Compound; Symmetry; Case; Theory; Calculated band gap Eg [eV]; experimental value
HfSiO4; Ima2, orthorhombic; -; DFT-PBE; 4.49; HfSiO4 (amorphous): band gap 6.0 eV
Cd2SSe; P-4m2, tetragonal; -; GW (G0W0@PBEsol); 1.24; -
Ge3Sn3N8; P-6; at 10 GPa; HSEsol; 2.11; -
Zn4SnSiO8; F-43m, cubic; -; PBE+D3; 1.26; -
MgZn3O4; P3m1, trigonal; uniaxial [0001] strain of +4.5%; GW (G0W0@PBEsol); 2.29; Mg0.25Zn0.75O (alloy, wurtzite, P63mc): band gap 3.8 eV (film, 300 K, optical absorption)
MgSnO2; P4mm, tetragonal; -; HSE06@PBE; 2.23; -
Sc3InGa2N6; P3m1, trigonal; (0001) biaxial strain, ε = -1.2%; r²SCANh; 2.10; -
cubic LaAlO3; -; (001) biaxial strain, ε = -0.75%; HSE06@PBE; 5.01; unstrained LaAlO3 (phase not stated): band gap 5.8 eV